DFT results

rhombohedral LaAlO₃ / GGA-PBE / energy relative to the Pm-3m structure -6.95 meV/atom
hcp Rh (P63/mmc) / GGA-PBEsol (remark: without LO-TO splitting) / highest zone-center phonon frequency 255 cm⁻¹
SnGe2Te3 (P3m1) / GGA-PBEsol / lattice constant a 4.244 Å / lattice constant c 10.60 Å / density 6.495 g/cm³ / mean distance to the nearest neighbour 2.913 Å
BaLi₂ (P6/mmm) / PET-OMat-S (machine-learned potential) / lowest optical phonon at the zone centre (negative if imaginary) 155.2 cm⁻¹
In₄TeSeS₂ (P3m1), +1.5% biaxial strain in the (0001) plane, other dimensions held / LDA (remark: doubtful: the gap is so narrow that the bands may be crossed or inverted) / calculated band gap 0.1 eV
Pb₆SSe₅ (C2/m) / GGA-PBE / volume 30 Å³ per atom
ordered GaSe₀.₇₅S₀.₂₅ (P3m1) / PBEsol+D3 / hole mass (harmonic mean over directions) 0.284 m_e
ordered W₀.₅Mo₀.₅O₃ (Amm2), +3% uniaxial strain along [010] / LDA (remark: doubtful) / hole mass (harmonic mean over directions) 1.570 m_e
Nb3MoO6 (R3), +1% biaxial strain in the (0001) plane / r²SCAN / strain normal to the (0001) plane -0.932 %
ordered Sn₀.₂₅Ge₀.₃₇₅Si₀.₃₇₅ (Pm) / LDA / formation energy 0.1 eV per atom
hcp Co (P63/mmc) / LDA / density of states within about 0.2 eV of the Fermi level 0.890 states/eV per atom / spin polarisation near the Fermi level -47.35 % / largest spin moment on one atom 1.563 μB [measured: ordered moment = 1.71 μB (powder, for Co)]
ZrHf3Si4 (Pm) / PET-OMAD-S (machine-learned potential) (remark: without LO-TO splitting) / highest zone-center phonon frequency 397 cm⁻¹